Simulation summary

## PdRe2Ta14Se2 (I4/mmm)
DFT (r2SCAN) results
heat of formation: -0.30 eV per atom

## BiRuSe (P21/c)
r2SCAN+rVV10 results
heat of formation: -0.32 eV per atom

## KTcCl6 (I-4)
r2SCAN+rVV10 results
magnetization M: 0.25 μ_B/atom

## MnLa3Si6 (Cmcm)
DFT (r2SCAN) results
magnetization M: 0.00 μ_B/atom

## Al2ZnSiP4 (Pc)
DFT (r2SCAN) results
magnetization M: 0.00 μ_B/atom

## TlAcS4 (P4/nbm)
DFT (r2SCAN) results
heat of formation: -1.15 eV per atom

## MgTaO2N (P-1)
hybrid DFT (HSE06) results
atomic volume: 11.3 Å^3/atom

## Zn4SeS3 (P-43m)
r2SCAN+rVV10 results
atomic volume: 20.1 Å^3/atom

## BeCaSiO4 (I-4)
DFT (r2SCAN) results
atomic volume: 11.9 Å^3/atom

## RhCa2H5 (I4mm)
DFT (r2SCAN) results
magnetization M: 0.00 μ_B/atom

## CsYZnTe3 (R3m)
DFT (r2SCAN) results
atomic volume: 36.0 Å^3/atom
measured: CsYZnTe3 (Cmcm): volume 35.46 Å³/atom (153 K, diffraction)

## Na4CuNiS4 (P-1)
DFT (r2SCAN) results
computed lowest direct bandgap: 0.20 eV

## Be7NiC2 (I4/mmm), spin polarisation off
DFT (r2SCAN) results
heat of formation: -0.10 eV per atom

## Co2Ca (P63/mmc)
DFT (r2SCAN) results
atomic volume: 15.8 Å^3/atom

## VK2AsO5 (Pma2)
DFT (r2SCAN) results
volumetric mass density: 2.91 g/cm³
atomisation energy per atom: 4.72 eV per atom

## AgMnF4 (P21/c)
DFT (r2SCAN) results
remark: the magnetic order is undecided
magnetization M: 0.67 μ_B/atom